Calculated properties

MgSe4SnSr in Fdd2, No. 43 / vdW-DF-cx / formation enthalpy: -1.11 eV/atom
Os2Si3 in Pbcn, No. 60 / r2SCAN+rVV10 / formation enthalpy: -0.45 eV/atom; vs measured: formation enthalpy -49.5 kcal/mol (298 K)
calcite-type GaBO3 in R-3c / revTPSS / formation enthalpy: -2.15 eV/atom
filled skutterudite EuOs4Sb12 / RPBE / Eu spin moment: 6.82 μB / Os spin moment: 0.09 μB
AsCeRh in Pnma, No. 62 / rev-vdW-DF2 / mean atomic volume: 19.9 Å³ per atom; vs measured: volume 19.92 Å³/atom (diffraction)
Mn2Mo3O8 in P63mc / revTPSS / Mn spin moment: 3.94 μB / Mo spin moment: 0.01 μB; vs measured: ordered moment 4.2 μB (for Mn, 2 K, neutron powder diffraction)
B15Na in Imma, No. 74 / HSE06 / lattice parameter a: 5.823 Å / lattice parameter b: 10.241 Å; vs measured: a = 5.847, b = 10.298, c = 8.415 Å (diffraction, on the paper's own axes)
huntite-type Al3B4O12Y / SCAN / B_0: 209 GPa
rock-salt NaBr in Fm-3m / HSEsol / theoretical E_g^dir: 5.31 eV; vs measured: band gap 7.5 eV (NaCl structure, approximate value)
rock-salt CZr / LDA / theoretical VBM–CBM gap: 0.00 eV
Bi2MnTe4 in R-3m, No. 166 / r2SCAN+D4 (remark: in its own antiferromagnetic order) / magnetic moment per atom: 0.00 Bohr magnetons per atom
yellow-phase CsSnI3 in Pnma / r2SCAN / lattice parameter a: 10.626 Å / cell length c: 17.944 Å; vs measured: a = 10.35, b = 4.763, c = 17.684 Å (300 K, X-ray diffraction, on the paper's own axes)
413 MAX phase AlN3Ti4 / BEEF-vdW / formation enthalpy: -1.41 eV/atom
full-Heusler AlMn2V / vdW-DF2 / mean atomic volume: 12.8 Å³ per atom
rock-salt EuSe in Fm-3m / rVV10 / TO phonon wavenumber at the Brillouin zone centre: 140 cm⁻¹; vs measured: zone-centre TO phonon 127.8 cm⁻¹ (cubic, 300 K, IR measurement)
Ga3Ge2Nd3O10S3 in P-62c, No. 190, at the r²SCAN equilibrium geometry / an optimally tuned hybrid (remark: 4f levels left out) / theoretical VBM–CBM gap: 5.63 eV
ZnMn2O4 in I41/amd / HSE06 (remark: the highest of several in any direction) / longitudinal optical phonon frequency at the Γ point: 741 cm⁻¹
cubic spinel Ga2O4Zn / LDA / lattice parameter a: 8.247 Å; vs measured: a = 8.328 Å (spinel)
Mn3O4 in I41/amd, No. 141, after r2SCAN+U structural relaxation / mTASK / theoretical E_g^dir: 1.30 eV
CrGe2LiO6 in P21/c, No. 14 / HSE06+D3 / G_iso: 66.2 GPa / tensile modulus (isotropic): 167 GPa / orientation-averaged Poisson's ratio: 0.260 / C11: 215 GPa / C12: 89.6 GPa / C13: 73.8 GPa
monoclinic CuO / BEEF-vdW (remark: without LO-TO splitting) / top zone-centre optical mode: 500 cm⁻¹; vs measured: highest zone-centre phonon 625 cm⁻¹ (monoclinic (tenorite), powder, 300 K, Raman spectroscopy)
pyrite FeS2 / OFR2 / formation enthalpy: -0.62 eV/atom; vs measured: formation enthalpy -177.9 kJ/mol (298 K)
BLiO3Sr in P21/c, No. 14 / r2SCAN / formation enthalpy: -2.86 eV/atom
Ga4S7Sn in Pc, No. 7, at the r²SCAN equilibrium geometry / G0W0 from HSE06 / theoretical E_g^dir: 4.18 eV; vs measured: band gap 3.1 eV